{"compound": "tetragonal TiRhCo2", "space_group": "P4/mmm", "method": "DFT (r2SCAN)", "unit cell dimension a [Å]": 3.635, "cell length c [Å]": 3.664, "mass density [g/cm³]": 9.215, "average nearest-neighbor distance [Å]": 2.570, "mean bond length at the Co site for 12-fold coordination [Å]": 2.577}
{"compound": "tetragonal Ba2IrO4", "space_group": "I4/mmm", "system": "-1% uniaxial strain parallel to [110]", "experiment": "unstrained Ba2IrO4 (K2NiF4-type layered perovskite, tetragonal, I4/mmm): a = 4.03, c = 13.333 Å", "method": "DFT (r2SCAN)", "unit cell dimension a [Å]": 3.999, "cell length c [Å]": 13.38, "mass density [g/cm³]": 8.239, "average nearest-neighbor distance [Å]": 2.213, "shortest Ba nearest-neighbour distance [Å]": 2.685, "distance from Ba to its farthest first-shell neighbor [Å]": 2.851}
{"compound": "monoclinic Pb3Zn2S5", "space_group": "C2/m", "method": "DFT (PBEsol)", "unit cell dimension a [Å]": 15.26, "length of lattice vector b [Å]": 4.085, "cell length c [Å]": 10.03, "mass density [g/cm³]": 6.250, "average nearest-neighbor distance [Å]": 2.442, "β (conventional cell) [°]": 129.1}
{"compound": "alpha-copper gallium oxide", "system": "external pressure of 7.5 GPa", "experiment": "CuGaO2 (R-3m) at ambient pressure: density = 6.034 g/cm³ (X-ray); CuGaO2 (delafossite, R-3m) at ambient pressure: a = 2.98 Å", "method": "DFT (r2SCAN)", "unit cell dimension a [Å]": 2.914, "cell length c [Å]": 17.05, "mass density [g/cm³]": 6.568, "average nearest-neighbor distance [Å]": 1.864, "shortest O nearest-neighbour distance [Å]": 1.831, "distance from O to its farthest first-shell neighbor [Å]": 1.962}